Computed values

Compound, Space group, Case, Theory, Remark, Result, measured
ordered Ga0.2Al0.8P, "I-4m2, No. 119", -, MACE-MPA-0 (machine-learned potential), -, incompressibility 93 GPa, -
ordered LiFeP0.5As0.5, "P4mm, No. 99", "v_As (q = 0), 24-atom cell", PBEsol, -, mean outward relaxation of the nearest neighbours around the defect -0.153 Å; maximum host-atom displacement 0.155 Å, -
ordered InP0.5As0.5, "P-4m2, No. 115", -, PBEsol, -, cell volume per atom 27 Å³ per atom, -
CdHg5Mg3S12Zn3, "P31m, No. 157", -, PET-MAD-S 1.6 (machine-learned potential), -, formation energy -0.8 eV/atom, -
CuMg6Sb, "Amm2, No. 38", "v_Cu (q = 0), 32-atom cell", r2SCAN, -, density of states N(E) averaged over approximately EF ± 0.4 eV 0.333 states/eV per atom, -
face-centered cubic Co, -, "(001) surface, 8.8 Å film", revPBE, -, density of states N(E) averaged over approximately EF ± 0.2 eV 1.175 states/eV per atom; spin polarization near the Fermi level -74.52 %; highest spin magnetic moment among all atomic sites 1.873 μ_B, -
CuNb, "P63/mmc, No. 194", "(10-10) surface, 13.8 Å film", PBEsol, -, work function φ 4.8 eV, -
ordered Mg0.5Zn0.5O, "P3m1, No. 156", -, HSE06, -, calculated min. direct gap 3.503 eV, "Mg0.5Zn0.5O (alloy, P63mc): band gap 4.5 eV (film)"
As2Ga6PSb3, "Pm, No. 6", "v_Ga (q = 0) (site 5 of 6), 24-atom cell, from the pure elements", PET-OMat-S (machine-learned potential), -, energy of formation 1.9 eV, -
InCr3O4Cl4, Fmm2, "sheet, 2 layers", rev-vdW-DF2, -, magnetic moment per atom 0.7 Bohr magnetons per atom, -
N2SZr2, "P63/mmc, No. 194", "v_Zr (q = 0), 40-atom cell, from the pure elements", PBEsol, -, energy of formation 11.6 eV, -
Cl3LiN3Na2Sc3, "Cm, No. 8", -, HSE06, doubtful: it includes the strain energy of another functional's geometry, ΔH_mix relative to NaScNCl (R3m) and LiScNCl (R3m) -0.841 meV per atom, -
Hf2PS15Sn6, "C2/m, No. 12", middle pair, AM05, doubtful: it includes the strain energy of another functional's geometry, defect pairing energy (negative when pairing is favourable) -0.070 eV, -
ordered Ge0.5Sn0.5O2, "Cmmm, No. 65", "(010) surface, 9.8 Å film", HSE06@PBE, -, calculated energy gap 2.4 eV, -
As2BIn4Sb3, "Cm, No. 8", "Sn_In (next to 4 Sb), 1 in 12", PBEsol, -, density of states N(E) averaged over approximately EF ± 0.4 eV 0.151 states/eV per atom, -
ordered Mg0.2Hg0.8Te, "I-4m2, No. 119", -, PBEsol, -, cell volume per atom 34 Å³ per atom, -